Computed values

Q: What does PBE give for ordered NaCl0.8Br0.2 (space group I4/mmm)?
A: The atomic volume is 24 Å³/atom.

Q: What does LDA give for Cd2ZnSeTe2 (space group Imm2) (remark: without LO-TO splitting)?
A: The maximum zone-center phonon frequency (no LO-TO splitting) is 190 cm⁻¹.

Task: estimate the rSCAN result for ordered Sn0.25Si0.25Ge0.5 (space group P3m1).
Answer: calculated band gap 0.0 eV

Q: What does SevenNet-l3i5 (machine-learned potential) give for Ti4CN3 (space group Cmmm) (+1% biaxial strain in the (100) plane)?
A: The strain energy E_s is 3.211 meV/atom and the direction-averaged in-plane stress σ_ip (positive for tension) is 5.222 GPa.

Task: estimate the B3LYP result for ordered Si0.5Ge0.5 (space group F-43m) (on the lattice of SiSn) (remark: doubtful: the run may have ended in a false, metastable or unconverged electronic or spin state).
Answer: calculated band gap 0.0 eV
Experimentally, Si0.5Ge0.5 (alloy, amorphous) has an optical gap of 1.43 eV (film, hydrogenated a-Si,Ge:H, about 50 at.% Ge, magnetron sputtered, Tauc plot).

Task: estimate the LDA result for indium(III) arsenide (InAs) (space group Immm) (on the lattice of InSb).
Answer: mean density of states in a window of roughly ±0.2 eV centred on E_F 0.443 states/eV per atom and average band velocity magnitude at E_F 10.31 10⁵ m/s

Q: What does vdW-DF-cx give for HfSiC2 (space group R3m)?
A: The calculated lowest direct bandgap is 1.237 eV.

Task: estimate the PBE+U result for NaCr4AgO8 (space group Pmmn).
Answer: lattice constant a 5.979 angstrom, lattice parameter b 11.53 angstrom and lattice constant c 5.106 angstrom

Q: What does PW91 give for LaPb2 (space group P6/mmm) (remark: doubtful)?
A: The average band velocity magnitude at E_F is 4.844 10⁵ m/s.

Task: estimate the BLYP result for strontium zirconium oxide (SrZrO3) (space group Pm-3m) (at 5 GPa).
Answer: isotropic shear modulus μ (Hill approximation) 92.36 GPa, Hill Young's modulus E_H 233.9 GPa, c11 335.0 GPa, c12 82.78 GPa and c44 74.83 GPa
Experiment gives SrZrO3 (perovskite, Pnma) at ambient pressure a Young's modulus of 170 GPa.

Task: estimate the SevenNet-l3i5 (machine-learned potential) result for YSc2InN4 (space group I-4m2) (+1.5% biaxial strain in the (001) plane).
Answer: strain energy E_s 5.329 meV/atom and direction-averaged in-plane stress σ_ip (positive for tension) 4.320 GPa

Task: estimate the PBE result for CaPbHf2O6 (space group P4mm).
Answer: calculated band gap 3.1 eV

Q: What does MACE-MPA-0 (machine-learned potential) give for 2H-SiC (space group P63mc) (-1% biaxial strain in the (11-20) plane) (remark: without LO-TO splitting)?
A: The maximum zone-center phonon frequency (no LO-TO splitting) is 859 cm⁻¹.
Measurements on unstrained SiC (3-layer polytype, F-43m) find a highest zone-centre phonon of 795 cm⁻¹ (Raman).

Q: What does MACE-MPA-0 (machine-learned potential) give for BaSrZr2O6 (space group Amm2) (+0.8% biaxial strain in the (100) plane)?
A: The atomic volume is 15 Å³/atom.

Task: estimate the PBE result for TiMoMn2 (space group Fm-3m).
Answer: lattice constant a 5.950 angstrom, mass density 8.001 g cm⁻³ and mean distance to the closest neighbouring atom 2.576 angstrom

Task: estimate the PBE result for trinickel nitride (Ni3N) (space group P6_322).
Answer: atomic volume 10 Å³/atom

Q: What does PBEsol give for ScPb2NbO6 (space group P4/mmm) (remark: doubtful)?
A: The effective mass of electrons is 0.43 m₀.

Task: estimate the PBE result for MgSnSiO5 (space group Amm2).
Answer: atomic volume 12 Å³/atom

Task: estimate the PBEsol result for Cd3MgSn2O8 (space group Pm) (+1% biaxial strain in the (100) plane).
Answer: largest Cd–ligand distance in the first coordination shell 2.566 angstrom and ε_zz (z normal to the (100) plane) -0.805 %

Task: estimate the r2SCAN result for ordered In0.5Al0.5As (space group Amm2) (remark: doubtful).
Answer: atomic volume 21 Å³/atom

Q: What does PBE give for Cd3Be3SSe5 (space group P3m1)?
A: The calculated lowest direct bandgap is 0.961 eV.

Task: estimate the PET-OMat-S (machine-learned potential) result for ordered Ge1.5Sn1.5N4 (space group C2).
Answer: lowest zone-center optical phonon frequency (negative if imaginary) 82.92 cm⁻¹

Q: What does HSE06 give for ordered Hf0.25Ti0.75O2 (space group C222) (+2.25% uniaxial strain along [100])?
A: The calculated lowest direct bandgap is 3.696 eV.

Q: What does PBE+D3(BJ) give for SbB2As3 (space group P-3m1)?
A: The formation energy is 0.2 eV per atom.

Task: estimate the HSE06@PBE result for an ultrathin sheet of MoW3Se6Te2 (-1% uniaxial strain in its plane, at right angles to a shortest lattice vector).
Answer: calculated band gap 1.8 eV

Task: estimate the PET-OMAD-S (machine-learned potential) result for HfTi2MoSi4 (space group Pmmm).
Answer: lowest zone-center optical phonon frequency (negative if imaginary) -78.91 cm⁻¹

Q: What does MS2 give for Ti2VCN2 (space group P-3m1) (remark: doubtful)?
A: The calculated band gap is 0.0 eV.

Q: What does GFN1-xTB (tight binding) give for InGa2P3 (space group I-4m2)?
A: The c44 is 45.45 GPa, the Poisson's ratio from the Hill-averaged bulk and shear moduli is 0.287, the Vickers hardness predicted by an empirical model is 5.403 GPa, the polycrystalline longitudinal sound velocity is 5.399 km s⁻¹, the polycrystalline transverse sound velocity is 2.953 km s⁻¹ and the elastic Debye temperature θ_D is 342.7 K.

Task: estimate the MACE-MPA-0 (machine-learned potential) result for Ag2PdSn (space group F-43m).
Answer: bulk modulus K 88 GPa

Task: estimate the PET-OMat-S (machine-learned potential) result for RuCoNi2 (space group F-43m) (remark: without LO-TO splitting).
Answer: maximum zone-center phonon frequency (no LO-TO splitting) 238 cm⁻¹

Task: estimate the PBE result for Ta2Ru2CN3 (space group P3m1).
Answer: atomic volume 12 Å³/atom

Q: What does PBE give for NaCuTa2O6 (space group R3) (at 2 GPa)?
A: The effective mass of electrons is 0.61 m₀.